Simulation summary

According to PBE, AuGa2 (Fm-3m, No. 225) has a formation energy of -0.2 eV/atom.

At the r2SCAN+rVV10 level, Tl2Zn3Ga4S12 (I-4, No. 82) shows a density of 4.55 g/cm³, an energy above competing phases of 54 meV/atom and a cohesive energy of 3.52 eV/atom.

According to r2SCAN+rVV10, the (210) surface of Ba3NPo (Pm-3m) has a surface energy of 0.4 J/m2.

At the r2SCAN level, NbNi2Si2 (I4/mmm, No. 139) shows a density of 6.93 g/cm³, an energy above competing phases of 43 meV/atom, a cohesive energy of 5.61 eV/atom and a states at Fermi level of 0.50 per eV per atom.

According to r2SCAN+rVV10, Cu2TiF6 (P-31m) has a volume of 12 Å³/atom.

According to r2SCAN, BaMo2As2 (Cmcm, No. 63) has a formation energy of -0.4 eV/atom.

According to PBE, the B2 TiOs(111) surface has a surface energy of 3.2 J/m2.

According to the learned potential PET-MAD (on structures that it relaxed and DFT didn't), Mg2GaSbO6 (R3, No. 146) (ion: Cu, by: interstitial) has a migration barrier for interstitial Cu, by a learned potential of 0.80 eV and a migration barrier for interstitial Cu in all three directions, by a learned potential of 1.97 eV.

At the r2SCAN level, HfPd2Au (I4/mmm, No. 139) shows a density of 14.82 g/cm³, an energy above competing phases of 3 meV/atom, a cohesive energy of 5.26 eV/atom and a states at Fermi level of 0.30 per eV per atom.

At the r2SCAN level, Lu3Si5 on Si, doped to 2 × 10²⁰ cm⁻³ shows an electron barrier of 0.0320 eV, a Fermi level's depth in the slab's own bands of 0.00 eV and a log10 of the n-type contact resistivity of -9.22 Ω cm².

At the r2SCAN level, CoAl12 (I4/mmm, No. 139) shows a formation energy of -0.1 eV/atom.

At the PBEsol level, silicon (111) functionalized with a 2:1 mixed monolayer of chlorine and NC (remark: counted from the hydrogen-terminated face) shows an added surface stress of -0.211 N/m.

At the r2SCAN level, the CaHf2Pd2(001) surface (I4/mmm, No. 139) shows a surface energy of 0.9 J/m2.

At the r2SCAN level, BaNb2O3(PO4)2 (R32) shows a calculated band gap of 3.1 eV. In experiments on BaNb2O3(PO4)2 (R-3m), the band gap is 3.55 eV (powder, UV/Vis spectroscopy).

At the optB86b-vdW level, β-GeSe2 (P21/c) shows a volume of 29 Å³/atom.

According to r2SCAN, the Er3Pt2(10-10) surface (R-3, No. 148) has a surface energy of 1.2 J/m2.